DFT results

NiWO4 [P2/c], spins 90° spiral | DFT-HSE06 | largest single-site spin moment (m_max): 1.696 μ_B | energy measured from the state obtained with initially parallel spins: -1.780 meV per Ni atom; vs experiment: NiWO4 (P2/c): ordered moment 2.25 μB (single crystal, for Ni, single-crystal neutron diffraction)
FeRbO6I [P312], at a pressure of 20 GPa | PBEsol+U+SOC | largest single-site spin moment (m_max): 1.982 μ_B | largest orbital moment magnitude on any atom: 0.006 μ_B
RuNbSr8O12 [R-3] | DFT-HSE06 | largest single-site spin moment (m_max): 0.831 μ_B
Cr2SrO5 [P21/m] | DFT-PBEsol | largest single-site spin moment (m_max): 1.484 μ_B
PtVTiS6 [Cm], biaxial ε∥ = -3%, (010) plane | BEEF-vdW | largest single-site spin moment (m_max): 1.024 μ_B | strain energy: 8.550 meV per atom | mean in-plane stress (negative in compression): -2.163 GPa
Cr2Ga2S5 [P63/mmc] | DFT-HSE06 | largest single-site spin moment (m_max): 3.748 μ_B
NbFeBiSrO6 [R3], (0001) biaxial strain, ε∥ = -2.25%, ε⊥ = 0 | DFT-HSE06 | largest single-site spin moment (m_max): 3.561 μ_B | strain energy: 13.30 meV per atom | mean in-plane stress (negative in compression): -7.509 GPa
Zn2CuP2O8 [P-1], biaxial ε∥ = -2.4%, (100) plane | DFT-r2SCAN | largest single-site spin moment (m_max): 0.682 μ_B | strain energy: 7.087 meV per atom | mean in-plane stress (negative in compression): -3.980 GPa
CuFeBr2I2 [P1], +1% biaxial strain in the (001) plane | DFT-r2SCAN | largest single-site spin moment (m_max): 3.728 μ_B | strain energy: 0.171 meV per atom | mean in-plane stress (negative in compression): 0.077 GPa
CaGdIrPt [Amm2] | DFT-r2SCAN | largest single-site spin moment (m_max): 6.818 μ_B
ZnMnF4 [P-1] | r2SCAN50 (remark: not the ground state) | largest single-site spin moment (m_max): 4.497 μ_B
beta-oxygen, biaxial ε∥ = +1%, (0001) plane | DFT (LDA) | largest single-site spin moment (m_max): 0.568 μ_B | strain energy: 0.203 meV per atom | mean in-plane stress (negative in compression): 0.217 GPa
NiMo4Cr [P3m1] | DFT-PBEsol (remark: doubtful) | largest single-site spin moment (m_max): 0.146 μ_B
HfVSn3S10 [P3m1] | rev-vdW-DF2 | largest single-site spin moment (m_max): 1.208 μ_B
Fe4LaBaO7 [I-4] | DFT-r2SCAN | largest single-site spin moment (m_max): 3.724 μ_B
KUF6 [R-3] | LDA+U | largest single-site spin moment (m_max): 0.842 μ_B